Calculations on orthorhombic TaS2F [Imma] with rev-vdW-DF2 yield a calculated band gap of 0.0 eV.

With r²SCAN+D3(BJ)-ATM, we obtain for monoclinic ordered SrZr0.5Ti0.5O3 [C2/m] (+1.6% biaxial (001) strain at constant perpendicular cell length) a lowest optical phonon at the zone centre (negative if imaginary) of 41.02 cm⁻¹, a mean electronic relative permittivity of 4.852 and a long-wavelength refractive index (mean over directions) of 2.203.

Calculations on hexagonal zinc telluride (ZnTe) [P6422] (uniaxial [0001] strain of +2.25%) with PET-MAD-S 1.6 (machine-learned potential) yield a lowest optical phonon at the zone centre (negative if imaginary) of 52.81 cm⁻¹.

With PBEsol, we obtain for NbRuPtAl [I-4m2] a bulk modulus of 238 GPa.

Calculations on orthorhombic Sc2NiZnSi2 [Pmm2] with PET-OMat-S (machine-learned potential) (remark: without LO-TO splitting) yield a highest zone-center phonon of 374 cm⁻¹.

Calculations on ZrV3Ru4 [Im-3m] with PBEsol yield a density of states within about 0.4 eV of the Fermi level of 1.403 states/eV per atom, a spin polarisation near the Fermi level of 23.42 %, a shear modulus (Hill average) of 87.65 GPa, a Young's modulus (Hill average) of 234.3 GPa, a highest zone-centre vibration of the computed cell of 288.1 cm⁻¹ and a largest spin moment on one atom of 0.495 μB.

Calculations on orthorhombic Ca3Ag2 [Immm] with HSE06 (remark: without LO-TO splitting) yield a highest zone-center phonon of 179 cm⁻¹.

Calculations on rhombohedral CaHOF [R3m] ((0001) in-plane biaxial strain of +0.8%) with optB88-vdW yield a calculated band gap of 4.7 eV.

With WC, we obtain for rhombohedral Sr2AuP [R3m] a calculated smallest direct gap of 0.446 eV.

Calculations on monoclinic ordered Cd0.25Hg0.25Zn0.5Te [Cm] (+2% strain along [100], no Poisson relaxation) with r²SCAN (remark: without LO-TO splitting) yield a highest zone-center phonon of 167 cm⁻¹.

With PET-OMat-S (machine-learned potential), we obtain for L12 Ni3Co [Pm-3m] ((001) in-plane biaxial strain of +0.8%) an energy relative to the unstrained cell of 1.020 meV/atom and a mean in-plane stress, positive in tension of 1.834 GPa.

Calculations on trigonal Cd6Se5Te [P3m1] with TASK yield a calculated smallest direct gap of 1.351 eV.

Calculations on tetragonal KCuCl2 [I-42d] with PBEsol yield a calculated smallest direct gap of 1.375 eV.

With rMS-RPBEl, we obtain for tetragonal MgAg2SnSe4 [I-42m] (+1% biaxial (100) strain at constant perpendicular cell length) a calculated band gap of 0.2 eV.

Calculations on LaCuO2 [P63/mmc] (+0.5% biaxial strain in the (0001) plane) with HSE06 yield a calculated band gap of 3.9 eV.

With B3PW91, we obtain for Al5As2Sb3 [Imm2] a calculated band gap of 1.9 eV.

With M06-2X, we obtain for tetragonal MgB2GeN4 [I-42m] (under 8 GPa pressure) a calculated band gap of 7.4 eV.

Calculations on hexagonal Ta3CN2 [P-62m] with r²SCAN yield a volume of 11 Å³ per atom.

Calculations on LuRu3B [Pm-3m] with SevenNet-l3i5 (machine-learned potential) yield a longitudinal speed of sound in a polycrystal of 4.748 km/s, a transverse speed of sound in a polycrystal of 1.993 km/s and an elastic Debye temperature of 274.8 K.

With HISS, we obtain for tetragonal Ga7PAs6 [I-4m2] (constrained to the Ga7PSb6 lattice) a calculated smallest direct gap of 0.264 eV.

With r²SCAN+SOC, we obtain for orthorhombic Sc2InF7 [Cmmm] a volume of 14 Å³ per atom.

With N12, we obtain for cubic K2LiYI6 [Fm-3m] a calculated smallest direct gap of 2.970 eV.

Calculations on tetragonal Sr2BeN2 [I4/mmm] with PBEsol yield a volume of 17 Å³ per atom.

Calculations on tetragonal LaCuAlSi2 [I-4m2] with LDA+SOC (remark: doubtful: it includes the strain energy of another functional's geometry) yield a formation energy of -0.5 eV per atom.

With PBEsol, we obtain for tetragonal Ni2CuAl [I-4m2] a phonon-limited resistivity at 300 K of 7 μΩ cm.

With r²SCAN, we obtain for LuPd [P21/m] a lattice constant a of 3.609 Å, a lattice constant b of 4.490 Å, a lattice constant c of 5.442 Å, a density of 11.23 g/cm³, a mean distance to the nearest neighbour of 2.829 Å and a mean distance from Lu to its 7 nearest neighbours of 2.914 Å.

Calculations on orthorhombic ordered Ga0.2Al0.8P0.4As0.6 [Imm2] with r²SCAN yield a lattice constant a of 3.956 Å, a lattice constant b of 3.956 Å, a lattice constant c of 27.96 Å, a density of 3.525 g/cm³ and a mean distance to the nearest neighbour of 2.411 Å.

With PBEsol, we obtain for tetragonal HfAuAg2 [I4/mmm] a calculated band gap of 0.0 eV.

With PBEsol, we obtain for GaAl3P3Sb [Cm] a shear modulus (Hill average) of 39.47 GPa, a Young's modulus (Hill average) of 100.5 GPa, a Poisson's ratio (Hill average) of 0.272, a Vickers hardness (empirical estimate) of 5.960 GPa and a longitudinal speed of sound in a polycrystal of 6.096 km/s.

With PBEsol, we obtain for orthorhombic BePb4S5 [Immm] a calculated band gap of 0.0 eV.

With PBEsol, we obtain for AuPd [I41/amd] a resistivity from phonons at 300 K (in the basal plane) of 3.592 μΩ cm, a resistivity from phonons at 300 K (along c) of 4.373 μΩ cm, an electron-phonon coupling constant λ of 0.067 and an electrons' mean free path at 300 K of 42.52 nm. Experiment gives AuPd (alloy, Fm-3m) a resistivity of 23.53 μΩ cm (293 K, recommended value from a critical evaluation of measurements).

With HSE06, we obtain for tetragonal BeGaAlSe4 [I-4] ((001) in-plane biaxial strain of -0.8%) a calculated band gap of 2.8 eV.